Calculated properties

Calculations on Cu3CaO4 (Cmmm) with MACE-MPA-0 (machine-learned potential) yield a shear modulus (VRH average) of 42.69 GPa, a polycrystalline Young's modulus (Hill) of 111.7 GPa, a Hill-averaged Poisson ratio of 0.308, a longitudinal wave speed cL in a polycrystal of 5.567 km/s, a shear sound speed (polycrystalline) of 2.929 km/s and a Debye temperature ΘD from the average sound velocity of 422.5 K.
Calculations on Fe3Sn (P63/mmc) (+0.5% biaxial strain in the (10-10) plane) with HSEsol yield a calculated VBM–CBM gap of 0.00 eV.
With PBEsol, we obtain for zircon VScO4 (-3% (110) biaxial strain) a V/N of 11.3 A^3/atom. Measurements on unstrained VScO4 (I41/amd) find a volume of 11.79 Å³/atom (296 K, diffraction).
Calculations on InPt2Np2 (P4/mbm) with PBEsol+SOC (remark: not the ground state) yield a D(E) averaged from about 0.2 eV below to about 0.2 eV above EF of 2.411 states/eV per atom, a maximum atom-resolved spin moment of 3.020 μB and a largest magnitude of the atomic orbital moment μL of 3.188 μB.